DFT results

Task: estimate the r2SCAN+D3(BJ) result for Zr2TiS5Se in Cm ((001) biaxial strain, ε_∥ = -2.25%, ε_⊥ = 0).
Answer: median energy of optical transitions 3.027 eV, strain energy per atom 8.289 meV per atom and mean in-plane normal stress in the tension-positive convention -2.668 GPa

Task: estimate the r²SCAN result for Sc4GeTe3 in Pm-3m ((001) in-plane biaxial strain of +2%).
Answer: volumetric mass density 5.227 g cm⁻³, mean distance to the closest neighbouring atom 2.882 Å, minimum distance from Ge to its nearest neighbors 2.882 Å, maximum distance from Ge to its first-shell neighbors 2.958 Å and out-of-plane strain normal to (001) -0.627 %

Q: What does r²SCAN give for TiCa4Ba2O8 in I4/mmm (at the lattice parameters of Ba2Sr4TiO8)?
A: The mean distance to the closest neighbouring atom is 2.329 Å and the average of the 6 shortest interatomic distances from the Ca site is 2.599 Å.

Q: What does MACE-MPA-0 (machine-learned potential) give for ordered Ba0.25Ca0.75O in Cmmm?
A: The formation energy is -2.86 eV atom⁻¹.

Task: estimate the GLLB-SC result for CuRb4CsSb2 in R-3m.
Answer: calculated band gap E_g 2.48 eV

Q: What does GGA-PBEsol give for Al2Co5Zr in R-3m (remark: doubtful)?
A: The lowest zone-center optical phonon frequency (negative if imaginary) is 133.2 cm^-1.

Task: estimate the r2SCAN+rVV10 result for TiPd7 in P-6m2.
Answer: density of states within about 0.2 eV of the Fermi energy 1.016 states/eV per atom

Q: What does HSE06 give for Fr3HBr2 in P-3m1?
A: The elastic stiffness coefficient c33 is 14.88 GPa, the elastic stiffness coefficient c44 is 7.33 GPa, the polycrystalline Poisson's ratio ν (Hill average) is 0.279, the aggregate compressional wave velocity V_P is 1.790 km s⁻¹, the aggregate shear-wave velocity V_S is 0.991 km s⁻¹ and the θ_D^el is 91.04 K.

Q: What does GGA-PBEsol give for Ca4PdS6 in R-3c?
A: The bulk modulus is 50 GPa.

Q: What does PET-MAD-S 1.6 (machine-learned potential) give for SnKAs in P63mc ((10-10) in-plane biaxial strain of +2%)?
A: The strain energy per atom is 4.163 meV per atom and the mean in-plane normal stress in the tension-positive convention is 1.026 GPa.

Q: What does r²SCAN give for VTa2HfC3 in R3m ((0001) in-plane biaxial strain of +1%)?
A: The density of states within about 0.2 eV of the Fermi energy is 0.690 states/eV per atom, the strain energy per atom is 2.965 meV per atom and the mean in-plane normal stress in the tension-positive convention is 4.041 GPa.

Q: What does GGA-PBEsol give for Ti2Nb3CrN6 in P3m1 (on the lattice of Hf2Nb3CrN6)?
A: The density of states within about 0.4 eV of the Fermi energy is 0.475 states/eV per atom, the degree of spin polarisation around E_F is 3.82 % and the maximum spin magnetic moment on a single atom is 2.195 Bohr magnetons.

Q: What does r2SCAN+D3(BJ) give for ZnBiPTe in R-3m?
A: The volume per atom is 25.8 Å³/atom.

Task: estimate the HSE06 result for LiNi2AgSc4 in R-3m.
Answer: volume per atom 17.6 Å³/atom

Q: What does GGA-PBEsol give for Sc5Cu4Al in P4/mmm (+4.5% uniaxial strain along [100])?
A: The volume per atom is 17.2 Å³/atom.

Q: What does GGA-PBEsol give for HfRhAgSn in F-43m?
A: The density of states within about 0.2 eV of the Fermi energy is 0.297 states/eV per atom, the ⟨v_F⟩ is 3.159 10⁵ m/s, the elastic stiffness coefficient c11 is 150.2 GPa, the elastic stiffness coefficient c12 is 166.1 GPa and the elastic stiffness coefficient c44 is 62.37 GPa.

Q: What does r²SCAN give for VMgO3 in Cmcm?
A: The volume per atom is 13.9 Å³/atom.
In experiments on VMgO3 (Cmmm), the volume is 13.88 Å³/atom (diffraction).

Task: estimate the r²SCAN result for TiSc2O5 in Cmcm ((001) in-plane biaxial strain of +0.8%).
Answer: maximum distance from Sc to its first-shell neighbors 2.240 Å and out-of-plane strain normal to (001) -0.525 %

Q: What does SevenNet-0 (machine-learned potential) give for FeCo4Ni3 in Pmm2?
A: The Voigt–Reuss–Hill shear modulus is 66.67 GPa, the aggregate Young's modulus Y (VRH) is 173.9 GPa, the polycrystalline Poisson's ratio ν (Hill average) is 0.304, the aggregate compressional wave velocity V_P is 5.136 km s⁻¹, the aggregate shear-wave velocity V_S is 2.723 km s⁻¹ and the θ_D^el is 409.9 K.

Task: estimate the r²SCAN result for Sc2InGa2N5 in P-1 (P-1 order with 44% unlike pairs).
Answer: calculated band gap E_g 2.47 eV

Q: What does GGA-PBEsol give for VHfTi2N4 in R3m ((0001) in-plane biaxial strain of -3%)?
A: The density of states within about 0.2 eV of the Fermi energy is 0.465 states/eV per atom, the strain energy per atom is 29.73 meV per atom and the mean in-plane normal stress in the tension-positive convention is -16.89 GPa.

Task: estimate the HSE06+D3(BJ) result for C6H15N3O7 in P21 (at p = 1 GPa).
Answer: calculated E_g^dir 5.493 eV

Q: What does mBEEF give for NbAlBa2O6 in Fm-3m ((111) biaxial strain, ε_∥ = +2%, ε_⊥ = 0) (remark: doubtful: the result may have an error that comes from the set-up or the analysis)?
A: The conduction-band effective mass is 1.22 m₀.

Task: estimate the SevenNet-0 (machine-learned potential) result for Y3Al5O12 in Ia-3d (on the lattice of Y3Fe5O12).
Answer: lowest zone-center optical phonon frequency (negative if imaginary) 49.97 cm^-1